Computed values

According to PBE0@PBE, the matlockite-type BaFCl (100) surface (4.3-Å-thick slab) has a theoretical min. direct gap of 7.581 eV.
According to DFT-r2SCAN, the (001) surface of rock-salt ZrN (Fm-3m) (11.4 Å film) has an average nearest-neighbor distance of 2.249 angstrom, a film thickness (nucleus to nucleus) of 9.293 angstrom and a minimum interatomic distance of 2.180 angstrom.
According to DFT-PBE, Ge substituting for N (next to 2 Si) in Hf$_3$Si$_3$N$_8$ (R3) (on 1 of 16 sublattice sites) has a net spin magnetisation per cell of 1 μ_B and a highest spin moment of any atom of 0.127 μ_B.
At the DFT-PBEsol level, Ba$_2$SrCl$_6$ (P$\bar{6}$2m) shows a hole effective mass m$_h$* harmonically averaged over directions of 1.147 m₀, a polycrystalline shear modulus in the Voigt-Reuss-Hill approximation of 17.83 GPa, a Hill-averaged Young's modulus of 46.63 GPa, a C$_{11}$ of 65.51 GPa, a C$_{12}$ of 33.44 GPa and a C$_{13}$ of 27.39 GPa.
At the DFT-PBEsol level, a nanosheet of MoSeTe (remark: doubtful) shows a VBM depth below vacuum of 5.5 eV.
According to optB86b-vdW, LaCu$_2$Ni$_3$ (P6/mmm) has an E$_f$ of -0.3 eV atom⁻¹. Experimentally, LaCu2Ni3 (P6/mmm) has a formation enthalpy of -128.3 kJ/mol (298 K).
At the r2SCAN+rVV10 level, Hf substituting for Sr in SrAg2 (Imma) (1 in 8) shows an electronic DOS in a window of about ±0.4 eV centered on the Fermi energy of 0.505 states/eV per atom.
According to PBE+D3(BJ), 3R-MoSe$_2$ has a theoretical band gap of 0.7 eV. When MoSe2 (R3m) is measured, the optical gap is 1.54 eV (nanostructure, 1 layer, photoluminescence).
At the DFT-r2SCAN level, La$_4$Ag$_8$Mg$_3$In (Pm$\bar{3}$m) shows an E$_f$ of -0.3 eV atom⁻¹.
At the DFT-PBE level, B2 CoFe (Pm-3m) shows a highest spin moment of any atom of 2.769 μ_B. Experiment gives it an ordered moment of 3 μB (CuZn type, for Fe, ordered state).
According to mBJ, In2GaAl3Sb6 (Cm) has a theoretical maximum gap around the Fermi energy of 1.008 eV and a theoretical E$_{LUMO}$ − E$_{HOMO}$ of 1.008 eV.
According to DFT-PBEsol, ordered In$_{0.5}$Al$_{0.25}$Ga$_{0.25}$N (Pm) (remark: doubtful: it includes the strain energy of another functional's geometry) has an E$_f$ of -0.4 eV atom⁻¹.
According to LDA (VWN), Au substituting for Pd in PdCoSi4 (P4/mmm) (1 in 4) has an electronic DOS in a window of about ±0.4 eV centered on the Fermi energy of 0.241 states/eV per atom.
According to HSE06@PBE, the Al$_3$P$_2$As (010) surface (Imm2) (17.8-Å-thick slab) has a conduction band minimum below the vacuum level of 4.2 eV.
At the DFT-PBEsol level, P substituting for Si (site 3 of 11) in GeSi11 (Cm) (1 in 33) shows an a-axis lattice constant of 14.23 angstrom, a cell length b of 3.844 angstrom, a c of 9.159 angstrom, a doped-site bond distance d$_{avg}$, averaged over the 4 nearest neighbours of 2.337 angstrom and a lattice volume change on a per-atom basis of -0.641 %.
According to DFT-PBEsol, Zn substituting for Sn in Cu$_3$Sn (P6$_3$/mmc) (on 1 of 6 sublattice sites) (remark: doubtful) has a substitution energy E$_{sub}$ of 0.0 eV.
At the DFT-PBE level, the β-Sn (110) surface (6.3-Å-thick slab) shows a theoretical band gap of 0.0 eV. Experiment gives bulk Sn (I41/amd) a band gap of 0 eV (a metal, no gap).
According to PET-MAD-S 1.6 (machine-learned potential), a neutral As monovacancy (site 2 of 2) in Ga$_2$AlAsSb$_2$ (Cm) (36-atom supercell, referenced to the pure elements) has an energy of formation of 3.5 eV.
At the HSE06@PBE level, α-MoO3 (Pnma) shows a theoretical band gap of 3.3 eV. In the lab, it shows a band gap of 3.0 eV (orthorhombic layered).
According to DFT-PBEsol, a neutral Au-on-Cu antisite (12-fold site) in AuCuSb (Pmm2) (24-atom supercell, referenced to the pure elements) has an energy of formation of -0.1 eV.
At the PW91 level, a neutral Al monovacancy (site 6 of 6) in Al$_6$PAs$_5$ (P3m1) (48 atoms per supercell) (remark: doubtful) shows a net spin magnetisation per cell of 1.055 μ_B.
At the PBE+D3(BJ) level, ordered Hf$_{0.5}$Zr$_{0.5}$S$_2$ (P$\bar{3}$m1) shows a theoretical maximum gap around the Fermi energy of 0.705 eV and a theoretical E$_{LUMO}$ − E$_{HOMO}$ of 0.705 eV.
According to DFT-r2SCAN, the (11-20) surface of CuAl (R-3m) (5.5 Å film) has an average nearest-neighbor distance of 2.476 angstrom, a film thickness (nucleus to nucleus) of 4.019 angstrom and a minimum interatomic distance of 2.441 angstrom.
According to DFT-PBE, the Pb$_3$HgSeTe$_3$ (010) surface (Amm2) (6.1-Å-thick slab) has a VBM depth below vacuum of 4.4 eV.